First-principles data

TPSS predicts that Ga3Al2P4As (space group R3m, No. 160) (+1% biaxial strain in the (0001) plane) has a hole mass (harmonic mean over directions) of 0.239 m_e, an energy relative to the unstrained cell of 2.178 meV/atom and a mean in-plane stress, positive in tension of 1.755 GPa.
TM gives SnGeSTe (space group Pm, No. 6) (-3% uniaxial strain along [010]) (remark: doubtful: the gap is so narrow that the bands may be inverted) a hole mass (harmonic mean over directions) of 0.321 m_e.
DFT (LDA) predicts that KTlMnSnI6 (space group R3) has a hole mass (harmonic mean over directions) of 0.393 m_e and a largest spin moment on one atom of 4.404 μB.
DFT-PBEsol gives BaCa2AlO4F (space group I4/mcm, No. 140) (remark: doubtful) a hole mass (harmonic mean over directions) of 1.978 m_e.
DFT-PBEsol gives ZnGa2SnO6 (space group R3, No. 146) a hole mass (harmonic mean over directions) of 1.908 m_e and a median energy of the optical transitions of 8.509 eV.
r2SCAN+D3(BJ) gives C10H10Cl4N2Zn (space group P21/c, No. 14) (remark: doubtful) a hole mass (harmonic mean over directions) of 4.285 m_e.
HSE06+D3(BJ) predicts that C2As2F12N2Te4 (space group P21/c, No. 14) (at 4 GPa) (remark: doubtful) has a hole mass (harmonic mean over directions) of 2.013 m_e.
PBEsol+D3(BJ) gives alpha-perfluoromethane (space group C2/c, No. 15) (at 6 GPa) (remark: doubtful) a hole mass (harmonic mean over directions) of 7.400 m_e.
PBEsol+D3(BJ) predicts that Mg2Zn3S5 (space group I-4m2, No. 119) has a hole mass (harmonic mean over directions) of 0.495 m_e.
vdW-DF3-opt2 predicts that Sn3ZnO4 (space group Amm2, No. 38) has a hole mass (harmonic mean over directions) of 0.810 m_e.
DFT-r2SCAN predicts that KAgO2 (space group Pmmm, No. 47) (-3% biaxial strain in the (001) plane) (remark: doubtful) has a hole mass (harmonic mean over directions) of 1.697 m_e.
GLLB-SC predicts that WCl6 (space group R-3) (+4.5% shear strain between [1-100] and [11-20]) (remark: doubtful) has a hole mass (harmonic mean over directions) of 3.967 m_e.
PBEsol+D3(BJ) predicts that LaOH (space group F-43m, No. 216) has a hole mass (harmonic mean over directions) of 1.363 m_e.
rev-vdW-DF2 predicts that tungsten(IV) sulfide (space group P-6m2, No. 187) (at 1.5 GPa) has a hole mass (harmonic mean over directions) of 0.851 m_e. When WS2 (single-layer 2H, P63/mmc) is measured, the hole mass is 0.45 m_e (monolayer, doped, 85 K, ARPES).
DFT-PBEsol predicts that In2AlPAs2 (space group P3m1, No. 156) (at 1.5 GPa) has a hole mass (harmonic mean over directions) of 0.118 m_e.
DFT-r2SCAN predicts that Mg2Cd3SeSTe3 (space group C2221, No. 20) has a hole mass (harmonic mean over directions) of 0.396 m_e.
DFT-r2SCAN gives B3 aluminium antimonide a hole mass (harmonic mean over directions) of 0.200 m_e. When AlSb (F-43m) is measured, the hole mass is 0.4 m_e (mean value).
r2SCAN+rVV10 predicts that BN (space group Fmm2) (+4.5% shear strain between [100] and [010]) has a hole mass (harmonic mean over directions) of 0.916 m_e, an energy relative to the unstrained cell of 0.733 meV/atom and a shear stress of 0.589 GPa.
DFT-HSE06 predicts that strontium dioxide (space group C2/c, No. 15) (+1.5% shear strain between [010] and [001]) (remark: doubtful: the differences between the cells may be largely numerical noise or rounding) has a hole mass (harmonic mean over directions) of 1.608 m_e.
r2SCAN+D3(BJ) gives C6H4N2O (space group P21/c, No. 14) a hole mass (harmonic mean over directions) of 4.237 m_e.
DFT-r2SCAN predicts that Rb2AuRhF6 (space group Fm-3m, No. 225) (remark: doubtful) has a hole mass (harmonic mean over directions) of 3.943 m_e.
DFT-HSE06 predicts that caesium uranyl chloride (space group C2/m, No. 12) (+0.75% biaxial strain in the (001) plane) (remark: doubtful: the differences between the cells may be largely numerical noise or rounding) has a hole mass (harmonic mean over directions) of 4.254 m_e.
TASK predicts that ZrPtS4 (space group P-1, No. 2) has a hole mass (harmonic mean over directions) of 0.911 m_e.
GLLB-SC predicts that CaTiPb2O6 (space group P4mm, No. 99) (+1.5% biaxial strain in the (001) plane) has a hole mass (harmonic mean over directions) of 0.950 m_e.
OFR2 gives gamma-lead tetragermanate (remark: doubtful) a hole mass (harmonic mean over directions) of 3.215 m_e.
TASK gives lutetium orthotantalate (space group Cmc21, No. 36) (+3% uniaxial strain along [001], other dimensions held) a hole mass (harmonic mean over directions) of 2.032 m_e.
GLLB-SC gives Ge3Si3N8 (space group R3) (-1.5% uniaxial strain along [0001]) a hole mass (harmonic mean over directions) of 1.328 m_e.
DFT-r2SCAN gives Cd8SeTe7 (space group R3m, No. 160) a hole mass (harmonic mean over directions) of 0.224 m_e.
DFT-PBEsol gives Hf2NbVO8F2 (space group Cm, No. 8) (remark: doubtful) a hole mass (harmonic mean over directions) of 3.957 m_e.
HLE17 gives CdI2-type hafnium(IV) selenide (+4.5% uniaxial strain along [1-100], other dimensions held) a hole mass (harmonic mean over directions) of 0.322 m_e.
DFT-r2SCAN gives β-stannous selenide (-3% biaxial strain in the (001) plane) (remark: doubtful: the gap is so narrow that the bands may be inverted) a hole mass (harmonic mean over directions) of 0.093 m_e. As measured, unstrained SnSe (orthorhombic, distorted NaCl, Pnma) has a hole mass of 0.15 m_e.
DFT-PBEsol gives K2TeCl4Br2 (space group I4/mmm, No. 139) a hole mass (harmonic mean over directions) of 1.239 m_e.